Crystal, Space group, Case, Theory, Result, experiment
CoCl₂ (cobalt chloride), -, "2D slab, 2L, θ = 180°, Cl aligned over a deeper Cl atom", r2SCAN meta-GGA, E_vac − E_VBM 6.72 eV, -
SrCa, Pmmm, 3 + 3 superlattice, revPBE+D3(BJ), cell volume per atom 46.2 A^3/atom, -
MgCdZn2O4, Pm, 2 + 2 superlattice, DFT (PBEsol), directionally averaged hole effective mass (harmonic mean) 0.567 m_e, -
Ba2 O6 Sn1 Ta1, "P4/mmm, no. 123", (2+2) SL, r2SCAN meta-GGA, DOS within ~0.4 eV of EF 0.148 states/eV per atom, -
Th1 Zn2, "P6/mmm, no. 191", -, DFT (PBEsol), cell volume per atom 20.6 A^3/atom, volume 21.23 Å³/atom (diffraction)
GaTe (gallium telluride), -, "2D slab, double layer, interlayer rotation 180°, Te at the Ga top site", PET-OMat-S+D3(BJ) (machine-learned potential), bilayer E_bind per unit area 0.298 J m-2, -
Co1 Fe1 Ni1, "I4mm, no. 107", -, DFT (PBE), DOS within ~0.4 eV of EF 1.024 states/eV per atom; spin polarization near the Fermi level -59.53 %; maximum atom-resolved spin moment 2.589 μB, -
Cd4 S2 Se1 Te1, "Pm, no. 6", (1+1) SL, DFT (PBEsol), formation energy from the elements -0.51 eV atom⁻¹, -